Calculated properties

When Mo1 Si8 Ta2 Zr1 (space group #21) is calculated with RPBE, the DOS within ~0.4 eV of EF is 0.369 states/eV per atom.
When Al1 C1 Cr1 Ti1 (space group #156) (P3m1-ordered, unlike-pair fraction 33%) is calculated with LDA, the DOS within ~0.4 eV of EF is 0.615 states/eV per atom.
We ran PBE on ordered Nb0.75Ta0.25Co3 (space group #123) and found that its DOS within ~0.4 eV of EF is 1.088 states/eV per atom.
We ran BLYP on Al12 Nb1 Ta1 Ti2 (space group #47) and found that its DOS within ~0.4 eV of EF is 0.315 states/eV per atom.
We ran PBEsol on Ru5 Si3 (space group #55) (+1.6% (001) biaxial strain) (remark: doubtful: the average over energy may be far from the value at the Fermi level itself, and can even change the other way) and found that its DOS within ~0.4 eV of EF is 0.743 states/eV per atom.
We ran PBE on Cu5Pb2O6 (space group P-31m) (on the lattice of Ag5Pb2O6) (remark: doubtful) and found that its DOS within ~0.4 eV of EF is 0.774 states/eV per atom.
When Cu1 O6 Pb2 Tl2 (space group #139) is calculated with PBE+rVV10L+U, the DOS within ~0.4 eV of EF is 0.087 states/eV per atom.
When S1 Se3 Ta1 W1 (space group #6) (uniaxial [100] strain of -1.5%) is calculated with r2SCAN+D3(BJ), the DOS within ~0.4 eV of EF is 0.307 states/eV per atom, the strain energy is 2.837 meV/atom and the axial stress under uniaxial loading (tensile positive) is -2.796 GPa.
We ran PBE on Ba1 Ir6 Sc1 Si4 (space group #191) (remark: doubtful) and found that its DOS within ~0.4 eV of EF is 0.335 states/eV per atom.
We ran r2SCAN+D3(BJ) on Mo1 Nb1 Re1 S8 W1 (space group #25) (+2% (010) biaxial strain) and found that its DOS within ~0.4 eV of EF is 0.303 states/eV per atom, its strain energy is 10.88 meV/atom and its average in-plane stress (tensile positive) is 4.957 GPa.
We ran PBEsol on NbW3Ge2Si6 (space group Cm) and found that its DOS within ~0.4 eV of EF is 0.245 states/eV per atom.
When Si3 Ta2 W1 (space group #63) is calculated with PBEsol, the DOS within ~0.4 eV of EF is 0.596 states/eV per atom.
When FeCr2S4 (space group Fd-3m) is calculated with LDA, the DOS within ~0.4 eV of EF is 0.654 states/eV per atom, the spin polarization near the Fermi level is 67.54 % and the highest spin moment of any atom is 2.578 μ_B. In experiments on it, the ordered moment is 4.2 μB (powder, for Fe, neutron diffraction).
We ran LDA on As8 Ga3 V3 (space group #174) and found that its DOS within ~0.4 eV of EF is 0.526 states/eV per atom and its highest spin moment of any atom is 0.000 μ_B.
We ran optB86b-vdW on C36 TiCo2 (space group P63/mmc) and found that its DOS within ~0.4 eV of EF is 1.392 states/eV per atom, its spin polarization near the Fermi level is -7.12 % and its highest spin moment of any atom is 0.274 μ_B.
When V4AlS8 (space group F-43m) (+2.25% shear strain between [001] and [110]) is calculated with PBE, the DOS within ~0.4 eV of EF is 0.407 states/eV per atom, the spin polarization near the Fermi level is -27.79 %, the highest spin moment of any atom is 1.241 μ_B, the strain energy is 1.460 meV/atom and the σ_shear is 1.172 GPa.
When Ge4 W1 Zr1 (space group #3) is calculated with PBE, the DOS within ~0.4 eV of EF is 0.351 states/eV per atom.
When cubic palladium diselenide is calculated with r2SCAN+rVV10, the DOS within ~0.4 eV of EF is 0.540 states/eV per atom.
When Sn4S3Se5 (space group P3m1) is calculated with r2SCAN+rVV10 (remark: doubtful), the DOS within ~0.4 eV of EF is 0.350 states/eV per atom.
When NiCo2Se4 (space group Fd-3m) (-2% biaxial strain in the (001) plane) is calculated with PBEsol, the DOS within ~0.4 eV of EF is 0.482 states/eV per atom, the strain energy is 8.515 meV/atom and the average in-plane stress (tensile positive) is -4.241 GPa.
When Li1 Mo2 O4 (space group #227) is calculated with SCAN, the DOS within ~0.4 eV of EF is 0.454 states/eV per atom.
When C4 Mo3 Si2 Ti3 (space group #156) is calculated with PBEsol, the DOS within ~0.4 eV of EF is 0.494 states/eV per atom.
We ran PBEsol on Ba3 Mn2 O9 Ru1 (space group #160) and found that its DOS within ~0.4 eV of EF is 0.301 states/eV per atom, its spin polarization near the Fermi level is -64.15 % and its highest spin moment of any atom is 2.245 μ_B.
When Nb1 O8 Zr3 (space group #38) is calculated with PBEsol (remark: doubtful), the DOS within ~0.4 eV of EF is 0.302 states/eV per atom.
We ran r2SCAN on Al1 B5 N6 (space group #156) and found that its DOS within ~0.4 eV of EF is 0.114 states/eV per atom.
When Se1 Sn1 Te1 (space group #156) is calculated with LDA, the DOS within ~0.4 eV of EF is 0.525 states/eV per atom.
We ran r2SCAN on Mo3SnSe8 (space group P-6m2) and found that its DOS within ~0.4 eV of EF is 0.148 states/eV per atom.
We ran PBE+D3(BJ) on Mo2 S8 V1 W1 (space group #25) ((001)-plane biaxial strain: +4.5%, cell clamped out of plane) and found that its DOS within ~0.4 eV of EF is 0.249 states/eV per atom, its strain energy is 28.32 meV/atom and its average in-plane stress (tensile positive) is 5.360 GPa.
We ran PBEsol on C1 N5 Nb3 V3 (space group #8) and found that its DOS within ~0.4 eV of EF is 0.412 states/eV per atom.
We ran GFN1-xTB (tight binding) on W6ZnSiSe6 (space group P-6) (+1.5% uniaxial strain along [0001]) and found that its DOS within ~0.4 eV of EF is 0.125 states/eV per atom, its strain energy is 4.084 meV/atom and its axial stress under uniaxial loading (tensile positive) is 4.315 GPa.
We ran PBE on TiNbN2 (space group C2/m) (-2% biaxial strain in the (001) plane) and found that its DOS within ~0.4 eV of EF is 0.419 states/eV per atom.
We ran PBE on Al1 Mn8 Nb3 (space group #156) (-2% (0001) biaxial strain) and found that its DOS within ~0.4 eV of EF is 1.218 states/eV per atom, its spin polarization near the Fermi level is 0.15 %, its highest spin moment of any atom is 0.627 μ_B, its strain energy is 12.63 meV/atom and its average in-plane stress (tensile positive) is -7.513 GPa.